Calculated properties

We ran MACE-MPA-0 (machine-learned potential) on GaInY2N4 (space group P2/m, monoclinic) and found that its G_VRH is 55.39 GPa, its modulus of elasticity (Hill average) is 147.4 GPa, its Hill-averaged Poisson ratio is 0.331, its polycrystalline longitudinal sound velocity is 5.737 km s⁻¹, its transverse sound velocity vt of the polycrystalline aggregate is 2.885 km s⁻¹ and its θD from elastic constants is 409.1 K.
We ran GFN1-xTB (tight binding) on ordered Ga1.5Al0.5O3 (space group R3, rhombohedral) and found that its G_VRH is 24.24 GPa, its modulus of elasticity (Hill average) is 68.70 GPa, its elastic stiffness constant C11 is 231.1 GPa, its elastic stiffness constant C12 is 126.8 GPa, its elastic stiffness constant C13 is 78.67 GPa and its elastic stiffness constant C33 is 219.8 GPa.
We ran SevenNet-l3i5 (machine-learned potential) on InAlO3 (space group R32, rhombohedral) and found that its G_VRH is 83.68 GPa, its modulus of elasticity (Hill average) is 218.8 GPa, its elastic stiffness constant C11 is 333.4 GPa, its elastic stiffness constant C12 is 165.8 GPa, its elastic stiffness constant C13 is 111.8 GPa and its elastic stiffness constant C33 is 277.1 GPa.
We ran DFT (LDA) on KCl and found that its G_VRH is 11.74 GPa, its modulus of elasticity (Hill average) is 30.38 GPa, its elastic stiffness constant C11 is 60.13 GPa, its elastic stiffness constant C12 is 6.73 GPa and its elastic stiffness constant C44 is 6.27 GPa. Experiment gives it a shear modulus of 9.4 GPa (sylvite, 298 K, isotropic average), a Young's modulus of 25 GPa (cubic, 293 K, polycrystalline average calculated from single-crystal elastic data), a C11 of 39.8 GPa (rock-salt, single crystal, 293 K), a C12 of 7.11 GPa (cubic, single crystal, 298 K) and a C44 of 6.2 GPa (rock-salt, single crystal, 293 K).
We ran PET-OMAD-S (machine-learned potential) on InGa3B2P6 (space group P3m1, trigonal) and found that its G_VRH is 49.01 GPa, its modulus of elasticity (Hill average) is 124.8 GPa, its elastic stiffness constant C11 is 148.5 GPa, its elastic stiffness constant C12 is 59.28 GPa, its elastic stiffness constant C13 is 46.41 GPa and its elastic stiffness constant C33 is 232.6 GPa.
When TaSi4C5 (space group R3m, rhombohedral) is calculated with PET-MAD-S 1.6 (machine-learned potential), the G_VRH is 142.1 GPa, the modulus of elasticity (Hill average) is 346.6 GPa, the elastic stiffness constant C11 is 420.7 GPa, the elastic stiffness constant C12 is 92.07 GPa, the elastic stiffness constant C13 is 86.98 GPa and the elastic stiffness constant C33 is 483.8 GPa.
We ran SevenNet-0 (machine-learned potential) on Ba2RuNbO6 (space group Pmmm, orthorhombic) and found that its G_VRH is 69.00 GPa, its modulus of elasticity (Hill average) is 178.8 GPa, its Hill-averaged Poisson ratio is 0.296, its polycrystalline longitudinal sound velocity is 5.951 km s⁻¹, its transverse sound velocity vt of the polycrystalline aggregate is 3.204 km s⁻¹ and its θD from elastic constants is 442.4 K.
When RbKSb2O6 (space group P4/mmm, tetragonal) is calculated with MACE-MPA-0 (machine-learned potential), the G_VRH is 94.90 GPa, the modulus of elasticity (Hill average) is 227.7 GPa, the Hill-averaged Poisson ratio is 0.200, the polycrystalline longitudinal sound velocity is 6.620 km s⁻¹, the transverse sound velocity vt of the polycrystalline aggregate is 4.056 km s⁻¹ and the θD from elastic constants is 561.8 K.
When Sn3STe2 (space group P-3m1, trigonal) (on the lattice of Pb3STe2) is calculated with DFT (PBE), the G_VRH is 21.88 GPa, the modulus of elasticity (Hill average) is 53.19 GPa, the elastic stiffness constant C11 is 57.28 GPa, the elastic stiffness constant C12 is 17.46 GPa, the elastic stiffness constant C13 is 19.54 GPa and the elastic stiffness constant C33 is 52.60 GPa.
When ordered Cs0.5K0.5F (space group P4/mmm, tetragonal) is calculated with PET-MAD-S 1.6 (machine-learned potential), the G_VRH is 11.32 GPa, the modulus of elasticity (Hill average) is 29.59 GPa, the elastic stiffness constant C11 is 41.14 GPa, the elastic stiffness constant C12 is 25.40 GPa, the elastic stiffness constant C13 is 9.78 GPa and the elastic stiffness constant C33 is 57.28 GPa.
We ran SevenNet-0 (machine-learned potential) on Cu2InAlO4 (space group P-3m1, trigonal) and found that its G_VRH is 37.48 GPa, its modulus of elasticity (Hill average) is 103.1 GPa, its elastic stiffness constant C11 is 164.8 GPa, its elastic stiffness constant C12 is 84.62 GPa, its elastic stiffness constant C13 is 107.2 GPa and its elastic stiffness constant C33 is 451.0 GPa.
When InGaAsP (space group Pmm2, orthorhombic) is calculated with DFT (PBEsol), the G_VRH is 36.49 GPa and the modulus of elasticity (Hill average) is 92.76 GPa.
When cubic Mg2Ge is calculated with SevenNet-0 (machine-learned potential), the G_VRH is 20.11 GPa, the modulus of elasticity (Hill average) is 52.90 GPa, the elastic stiffness constant C11 is 76.40 GPa, the elastic stiffness constant C12 is 33.46 GPa, the elastic stiffness constant C44 is 19.24 GPa and the Hill-averaged Poisson ratio is 0.315. Experimentally, it has a shear modulus of 46.8 GPa (Voigt average from measured stiffnesses), a C11 of 117.9 GPa, a C12 of 23 GPa and a C44 of 46.5 GPa.
We ran GFN1-xTB (tight binding) on hexagonal diamond Si (space group P63/mmc) and found that its G_VRH is 44.82 GPa, its modulus of elasticity (Hill average) is 113.9 GPa, its E − E(diamond structure) is 17.63 meV atom⁻¹, its Hill-averaged Poisson ratio is 0.271 and its Vickers hardness (empirical model) is 6.768 GPa. In experiments on Si (Fd-3m), the shear modulus is 67 GPa (polycrystal, 298 K) and the Young's modulus is 162 GPa. In experiments on Si (diamond, Fd-3m), the Knoop hardness is 1150 kgf/mm² (300 K). In experiments on Si (phase not stated), the Poisson's ratio is 0.22 (isotropic average).
When Sc3InAl2N6 (space group Cm, monoclinic) is calculated with PET-OMAD-S (machine-learned potential), the G_VRH is 56.66 GPa, the modulus of elasticity (Hill average) is 151.2 GPa, the Hill-averaged Poisson ratio is 0.335, the polycrystalline longitudinal sound velocity is 7.433 km s⁻¹, the transverse sound velocity vt of the polycrystalline aggregate is 3.706 km s⁻¹ and the θD from elastic constants is 526.4 K.
When zinc-blende GaN (space group F-43m) is calculated with DFT (r2SCAN), the G_VRH is 107.9 GPa, the modulus of elasticity (Hill average) is 272.8 GPa, the elastic stiffness constant C11 is 274.3 GPa, the elastic stiffness constant C12 is 152.4 GPa and the elastic stiffness constant C44 is 158.0 GPa. Measurements on it find a C11 of 285 GPa (4.7 K, picosecond acoustics). Measurements on GaN (F-43m) find a Young's modulus of 293 GPa (film, Berkovich nanoindentation), a C12 of 149 GPa (film, 515 nm, 295 K, surface Brillouin scattering) and a C44 of 157.7 GPa (film, 515 nm, 295 K, surface Brillouin scattering). Measurements on GaN (P63mc) find a shear modulus of 118 GPa.